First-principles data

1. Zn2TaN3 (Cmc21): HSE06 calculated band gap 3.49 eV [observed: Zn2TaN3 (alloy, P63mc): band gap = 2.4 eV (film, UV-Vis absorption)]
2. BiTa7O19 (P-6c2, no. 188): r2SCAN electronic permittivity by r2SCAN 5.46
3. SrMgAl (Imma, no. 74): r2SCAN shear modulus 27 GPa, Young's modulus 66 GPa
4. NaAuTe (P6_3/mmc, no. 194): r2SCAN density 7.24 g/cm³, energy above competing phases 15 meV/atom, cohesive energy 2.86 eV/atom, states at Fermi level 0.03 per eV per atom
5. Mg2GaSbO6 (R3, no. 146): DD-r2SCANH with spin-orbit coupling excess of the least direct gap over the band gap by DD-r2SCANH 0.13 eV
6. NaCo2(SeO4)2(OH)·H2O (Cm, no. 8): r2SCAN+U, with HSE06's ε∞ highest vibration at Γ, with the longitudinal shift 3597 cm⁻¹
7. Bi2O2(C4O4) (C2/m): the Bethe-Salpeter equation for an X-ray absorption spectrum (on r2SCAN's bands) cross-section at the first peak of the C K edge by the Bethe-Salpeter equation 5.70 Mb
8. Hf4BN2 (C2/m): r2SCAN, for the best-conducting or the mean polarisation (remark: above a zero of ε1 at 1.11 eV that is too damped to count) energy of the lowest plasmon for the best-conducting or the mean polarisation 17.56 eV
9. Cu2ZnSiS4 (Pmn21): r2SCAN lattice thermal conductivity along a at 300 K by the Boltzmann equation in r2SCAN 7.73 W/(m K), lattice thermal conductivity along b at 300 K by the Boltzmann equation in r2SCAN 6.54 W/(m K), lattice thermal conductivity along c at 300 K by the Boltzmann equation in r2SCAN 8.38 W/(m K), free path beyond which half of the heat is carried at 300 K by the Boltzmann equation in r2SCAN 192.3 nm, mean lattice thermal conductivity with one isotope of each element at 300 K by the Boltzmann equation in r2SCAN 7.61 W/(m K), share of the heat-carrying phonons' scattering that is by four-phonon collisions at 300 K by the Boltzmann equation in r2SCAN 14.0 %
10. CaCN2 (R-3m, no. 166): r2SCAN net magnetic moment 0.00 μB per atom
11. HfZr5N6 (C2/m): anisotropic Eliashberg theory in r2SCAN superconducting temperature by anisotropic Eliashberg theory in r2SCAN 13.1 K
12. BaAl4 (I4/mmm, no. 139): r2SCAN, from the Fermi surface mean plasma frequency 3.84 eV
13. HgAu2SnTeS3 (Cm, no. 8): r2SCAN+rVV10 rise of the highest Raman-active line for 1% of linear compression 3.77 cm⁻¹
14. Zn2TeSe (R3m, no. 160): r2SCAN density 5.46 g/cm³, energy above competing phases 31 meV/atom, cohesive energy 2.61 eV/atom
15. Sc4RuAl3 (P4/mmm, no. 123): r2SCAN product of λ and the phonons' mean square energy in r2SCAN, with any correction for spin-orbit coupling 113 meV², logarithmic mean energy of the phonons that couple in r2SCAN, with any correction for spin-orbit coupling 21.9 meV
16. Tb2Mg (I4/mmm, no. 139), (110)-oriented surface: r2SCAN work function 3.17 eV
17. Li2SrAg2 (P4/mmm): r2SCAN net magnetic moment 0.00 μB per atom
18. anti-bixbyite Ca3N2: HSE06 calculated band gap 2.08 eV [observed: band gap = 1.55 eV (α, anti-bixbyite)]
19. Ti5ON4 (Immm, no. 71): r2SCAN width of the hyperbolic range of photon energy 0.00 eV, chroma C* 17, lightness L* 89, redness a* -1, yellowness b* 17, least plasma energy over polarisations 6.67 eV
20. NaInTe2 (Ibam, no. 72): r2SCAN+rVV10 volume 30.9 Å³ per atom [observed: NaInTe2 (I4/mcm): volume = 31.53 Å³/atom (diffraction)]
21. TaS (P-6m2, no. 187): r2SCAN, from the optical spectrum plasma energy of the free electrons 6.90 eV
22. Hf4N3 (R-3m, no. 166), (10-14)-oriented surface: r2SCAN surface energy 2.26 J/m²
23. α-GaGeTe, scheme: MBD-FI, parts: layers: HSE06 without dispersion (on r2SCAN+D4's structures) exfoliation energy in HSE06 without a dispersion term -0.1 meV/Å²
24. GaGeO3 (P-31m, no. 162), temperature: 300: HSE06 lattice thermal conductivity along c at 300 K by the Boltzmann equation in HSE06 23.66 W/(m K)